Calculated properties

With PBEsol, we obtain for Mo3RhPt2 [P3m1] an enthalpy of formation of 0.02 eV/atom.
With PBEsol, we obtain for In6AsP5 [P31m] (+4.5% shear strain between [11-20] and [1-100]) a strain-induced change in total energy of 5.026 meV atom⁻¹ and a shear stress of 1.385 GPa.
Calculations on ZrNbCu2Sn4 [Cm] (pressure: 16 GPa) with PBEsol yield an average volume per atom of 16.9 A^3/atom.
With HSE06+D3(BJ), we obtain for C10H10F6IN2P [C2/m] ((100)-plane biaxial strain: -1%) (remark: doubtful) a reciprocal of the direction-averaged inverse hole effective mass of 1.624 m_0.
Calculations on ordered Ba0.5Sr0.5F [R-3m] with PET-MAD-S 1.6 (machine-learned potential) yield a single-crystal elastic constant C44 of 18.14 GPa, a VRH Poisson's ratio of 0.265, an aggregate compressional wave velocity VP of 4.007 km s⁻¹, a polycrystalline transverse sound velocity of 2.264 km s⁻¹ and an elastic-constant Debye temperature TD of 245.7 K.
Calculations on TiVNi2Si4 [I4/mmm] with RPA@PBEsol (remark: doubtful: it includes the strain energy of another functional's geometry) yield a total energy with respect to the P4/mmm configuration with 33% unlike-atom pairs of -10.06 meV atom⁻¹.
Calculations on Sr3Tl [P4/mmm] with TM yield a ⟨vF⟩ of 3.344 10⁵ m/s.
With HSE06, we obtain for molybdenum ditelluride (MoTe2) [P6_3mc] (lattice fixed to that of TiTe2) a calculated Eg of 0.28 eV. Measurements on unstrained MoTe2 (2H, P63/mmc) find a band gap of 0.88 eV (300 K, infrared measurement at ambient conditions).
With MS0, we obtain for NiAs-type BaO [P63/mmc] (on the lattice of RaO) an average electron effective mass of 0.61 m_0. Measurements on unstrained BaO (phase not stated) find an electron mass of 0.86 m_e (500 to 700 K, polaron, Hall mobility).
Calculations on Ni2Co7 [Immm] with N12 yield an electronic DOS in a window of about ±0.2 eV centered on the Fermi energy of 1.139 states/eV per atom, a spin polarization near the Fermi level of -75.28 % and a maximum site-projected spin moment of 1.588 μ_B.
Calculations on D03 triiron aluminide with LDA yield an electronic DOS in a window of about ±0.2 eV centered on the Fermi energy of 1.297 states/eV per atom, a ⟨vF⟩ of 1.535 10⁵ m/s, a spin polarization near the Fermi level of 46.35 % and a maximum site-projected spin moment of 2.146 μ_B. Experimentally, it has an ordered moment of 2.14 μB (D03, for Fe, the other Fe site, not Fe1).
With MACE-MPA-0 (machine-learned potential), we obtain for SnGe2SSe2 [Imm2] a min. optical phonon freq. at Γ (imag. as negative) of -99.37 cm-1.
Calculations on Fe3Co3Pd2 [P4mm] (pressure: 3 GPa) with TM yield a total magnetic moment per atom of 1.77 μ_B/atom.
Calculations on PtAgCuAl [Pmmm] (+1.6% biaxial strain parallel to (001), zero out-of-plane strain) with r²SCAN yield a mean distance to the closest neighbouring atom of 2.680 Å, a shortest Ag–X distance (X in the first shell) of 2.680 Å and a longest Ag bond length in the first coordination shell of 2.871 Å.
Calculations on BaSrS2O8 [P-3m1] with SevenNet-0 (machine-learned potential) yield a min. optical phonon freq. at Γ (imag. as negative) of -34.18 cm-1.
With LDA, we obtain for Pd3Cd [Pm-3m] (remark: doubtful) a ⟨vF⟩ of 3.486 10⁵ m/s.